- Ruddlesden-Popper distrontium titanate: DD-RSH-CAM calculated band gap by DD-RSH-CAM 4.83 eV [lab value: band gap = 3.46 eV (K2MgF4-type layered perovskite, powder, diffuse reflectance spectroscopy)]